formula; symmetry; case; method; calculated minimum direct energy gap [eV]; measured
CdZnSSe; P3m1; +3% biaxial strain in the (11-20) plane; DFT-PBEsol; 0.349; Cd0.5Zn0.5S0.5Se0.5 (wurtzite, P63mc): band gap = 2.45 eV (film, 300 K, optical transmission)